Computed values

DFT (r2SCAN) predicts that Ga2NaH7 [R-3] has a net spin moment of 0.00 μB/atom.

r2SCAN+rVV10 gives Cs2PtP2 [Cmcm] a volumetric mass density of 5.57 g/cm3 and an E_coh per atom of 3.64 eV atom⁻¹.

r2SCAN linear response gives Cr3KO8 [C2/m] (transition: Néel) a paramagnetic Curie temperature θp from linear-response theory of -32 K.

DFT (r2SCAN) predicts that Cu4Zr3Ge4 [Immm] has a rigidity modulus of 74 GPa and a Young's modulus of 189 GPa.

PBEsol+DMFT at 600 K with a fixed double counting, paramagnetic gives Sn2Ni3CuS8 [Imm2] an Eg (DMFT, paramagnetic) of 0.0 eV, a DFT+DMFT mass enhancement factor of 1.7, a γ per formula unit (DMFT) of 29.5 mJ/(mol K²), a maximum instantaneous local moment along a single axis (DMFT) of 1.17 μB and a max. long-lived local moment mz (DMFT, PM phase) of 0.5 μB.

DFT (r2SCAN) gives SnNaRb3 [R-3m] a cell volume per atom of 59.7 Å3/atom.

hybrid DFT (HSE06) gives Na2GeTeO6 [R3] a calculated band gap Eg of 5.01 eV.

DFT (r2SCAN) predicts that LiGeBO4 [I-4] has a formation energy of -2.24 eV atom⁻¹.

DFT-PBE gives MgNi11H6 [P-3m1] a volumetric mass density of 7.61 g/cm3, a decomposition energy ΔEd (compound minus competing phases) of 13 meV/atom, an E_coh per atom of 3.80 eV atom⁻¹ and a total density of states (TDOS) at EF of 0.84 per eV per atom.

In the lab, Mn3O4 (I41/amd) shows a saturation moment per atom of 0.264 μB (body-centred tetragonal, 0 K). r2SCAN+U+rVV10 predicts that tetragonal spinel manganomanganic oxide has a net spin moment of 0.00 μB/atom.

DFT (r2SCAN) gives Li2Pt [P63/mmc] a volumetric mass density of 8.64 g/cm3, an E_coh per atom of 3.34 eV atom⁻¹ and a total density of states (TDOS) at EF of 0.123 per eV per atom.

a Pourbaix diagram (r2SCAN+rVV10, with tabulated energies of ions and oxides) gives MgGeO4H2 [P21/c] (pH: 7) a ΔG_pbx (pH 7, 1.23 V) of 0.07 eV atom⁻¹, an atomic fraction lost to dissolution or gas evolution at pH 7 and 1.23 V (excluding O and H) of 100 % and a PBR based on oxygen-containing solid products (pH 7, 1.23 V) of 0.0.

DFT-PBE gives lithium zirconium nitride [P-3m1] a calculated direct gap Eg^dir of 2.39 eV.

DFT (r2SCAN) predicts that radium azide [C2/c] has a cell volume per atom of 18.4 Å3/atom.

DFT (r2SCAN) gives BiInO3 [R-3] a net spin moment of 0.00 μB/atom.

a learned potential, which relaxed it where DFT didn't gives Cs2C3O7 [P21] a V (MLIP-relaxed) of 17.88 Å3/atom, a ML-potential formation energy at its own relaxed geometry of -1.669 eV atom⁻¹ and a MLIP E_hull (MLIP-relaxed structure) of 53 meV/atom.